Computed values

When LaCuGa3 (I4mm) is measured, the volume is 19.17 Å³/atom (293 K, diffraction). Within MACE-MPA-0 (machine-learned potential), LaCuGa3 (I4mm) is found to have a volume of 19.6 Å³ per atom.

Ru3HfC (R-3m) was studied in DFT (PBEsol), where its volume equals 13.2 Å³ per atom.

Within r2SCAN meta-GGA, Mg5In2Sn2 (C2/m) is found to have a volume of 24.1 Å³ per atom.

Within DFT (PBEsol), Mn4VFeGe2N2 (I422) (remark: doubtful) is found to have a volume of 10.6 Å³ per atom.

Within r2SCAN meta-GGA, Zn4CdS4Se (I-4m2) is found to have a volume of 21.3 Å³ per atom.

In2AgNi2 (P-3m1) was studied in PET-OMat-S (machine-learned potential), where its volume equals 17.6 Å³ per atom.

Within r2SCAN meta-GGA, Zn10TiZr7Hf2 (I4mm) is found to have a volume of 17.9 Å³ per atom.

As measured, As2Te3 (C2/m) has a volume of 28.47 Å³/atom (diffraction). β-As2Te3 (R-3m) was studied in r²SCAN+D3(BJ) (remark: doubtful: two programs disagree under rVV10), where its volume equals 28.0 Å³ per atom.

Within rMS-RPBEl, CaMg2CdTe3Se (Immm) is found to have a volume of 27.8 Å³ per atom.

Within r2SCAN meta-GGA, PtVB (Cmcm) is found to have a volume of 11.2 Å³ per atom.

FeTa5 (C2/m) was studied in DFT (PBEsol), where its volume equals 16.3 Å³ per atom.

Ca5SrSSe3Te2 (Cm) was studied in SG4, where its volume equals 27.6 Å³ per atom.

In the lab, CeOCl (P4/nmm) shows a volume of 19.08 Å³/atom (diffraction). PbFCl-type cerium(III) oxychloride was studied in r2SCAN meta-GGA, where its volume equals 19.1 Å³ per atom.

Within r2SCAN meta-GGA, Mn3Ge (Pm-3m) (remark: doubtful) is found to have a volume of 13.5 Å³ per atom.

Pb2Ca (Pnma) was studied in HISS, where its volume equals 31.6 Å³ per atom.

Within MACE-MPA-0 (machine-learned potential), PdNi2Co3FeMn (P-1) is found to have a volume of 12.0 Å³ per atom.

In experiments on Zr3O (R-3c), the volume is 17.83 Å³/atom (diffraction). Within MACE-MPA-0 (machine-learned potential), Zr3O (R-3c) is found to have a volume of 18.5 Å³ per atom.

As measured, CdS (P63mc) has a volume of 25.12 Å³/atom (diffraction). wurtzite cadmium monosulfide was studied in MACE-MPA-0 (machine-learned potential), where its volume equals 26.3 Å³ per atom.

Within SevenNet-l3i5 (machine-learned potential), Sr2AuO2Cl (R-3m) is found to have a volume of 22.7 Å³ per atom.

Within Stillinger-Weber (force field), Cd3S2Te (Imm2) is found to have a volume of 27.6 Å³ per atom.

Within PET-OMat-S (machine-learned potential), Ti4AuInC2 (P-6m2) is found to have a volume of 14.6 Å³ per atom.

HgZnSeTe (P3m1) was studied in r2SCAN meta-GGA, where its volume equals 29.0 Å³ per atom.

In the lab, Al2LaGe2 (P-3m1) shows a volume of 22.43 Å³/atom (diffraction). Al2LaGe2 (P-3m1) was studied in DFT (PBEsol), where its volume equals 22.1 Å³ per atom.

Within HSE06 hybrid DFT, Ru3Pt3Ag4Cu4 (P-1) is found to have a volume of 14.6 Å³ per atom.

AlGa3Sb4 (Amm2) was studied in DFT (PBEsol), where its volume equals 28.7 Å³ per atom.

Within HSE03, Nb2AlC (Cm) is found to have a volume of 14.4 Å³ per atom.

Within r²SCAN+rVV10, CoTi3Hf3Sb2 (P-62m) is found to have a volume of 18.8 Å³ per atom.

Ni7YLa (R3m) was studied in DFT (PBEsol), where its volume equals 13.9 Å³ per atom.

Within DFT (PBEsol), Rb2GeClI2Br (Immm) is found to have a volume of 36.5 Å³ per atom.

Within PET-OMat-S (machine-learned potential), Pt5Cr (P-62m) is found to have a volume of 15.2 Å³ per atom.

Within rVV10+SOC, La2Ru2Ir2As3P (C2) is found to have a volume of 19.8 Å³ per atom.

When SnCoTi (F-43m) is measured, the volume is 18.08 Å³/atom (diffraction). SnCoTi (P6_3/mmc) was studied in r2SCAN meta-GGA, where its volume equals 15.4 Å³ per atom.